DFT results

Compound; Symmetry; Method; Result; lab value
wurtzite AlSb; -; GGA-PBEsol; "shear modulus (Hill average) 28.01 GPa; Young's modulus (Hill average) 71.61 GPa; elastic constant C11 95.20 GPa; elastic constant C12 37.44 GPa; elastic constant C13 27.33 GPa"; AlSb (F-43m): shear modulus 31.9 GPa, Young's modulus 83 GPa (polycrystal, 298 K)
In2GaN3; P3m1; PET-OMat-S (machine-learned potential); "shear modulus (Hill average) 63.42 GPa; Young's modulus (Hill average) 163.6 GPa; elastic constant C11 226.4 GPa; elastic constant C12 83.62 GPa; elastic constant C13 70.51 GPa; elastic constant C33 268.3 GPa"; -
La2Si3N4O3; P-421m; MACE-MPA-0 (machine-learned potential); "shear modulus (Hill average) 81.32 GPa; Young's modulus (Hill average) 208.2 GPa; elastic constant C11 285.3 GPa; elastic constant C12 110.3 GPa; elastic constant C13 100.5 GPa; elastic constant C33 236.0 GPa"; -
Sc2GaAlO6; P-6m2; SevenNet-l3i5 (machine-learned potential); "shear modulus (Hill average) 85.61 GPa; Young's modulus (Hill average) 222.7 GPa; elastic constant C11 287.5 GPa; elastic constant C12 143.6 GPa; elastic constant C13 136.7 GPa; elastic constant C33 267.2 GPa"; -